DFT results

formula & space group & system & theory & result & experimental value \\
\hline
ordered Ti0.5Zr0.5N & #166 & P atom occupying a N lattice site (P_{N}), substitution level 1/14 & GGA-PBE & unit-cell parameter a 3.187 Å; c-axis lattice parameter 15.46 Å; mean dopant–neighbour distance over the 6 closest atoms 2.414 Å; relative change in volume per atom 4.096 % & - \\
Fe2Pt3Ni3 & #25 & neutral vacancy on the Fe sublattice (V_{Fe}) (site 2 of 2), supercell size: 32 atoms & GGA-PBEsol & average outward movement of the atoms coordinating the defect site -0.008 Å; displacement d_max of the most displaced host atom 0.084 Å & - \\
YNbO4 & #4 & - & SevenNet-l3i5 (machine-learned potential) & V/N 12.5 Å³/atom & YNbO4 (C2/c): volume 12.22 Å³/atom (diffraction) \\
MoSSe & #156 & Br atom occupying a Se lattice site (Br_{Se}) (site 3 of 4), 8.33% Br doping & PBE+D3(BJ) & unit-cell parameter a 3.209 Å; c-axis lattice parameter 24.86 Å; mean dopant–neighbour distance over the 3 closest atoms 2.628 Å; relative change in volume per atom 0.051 % & - \\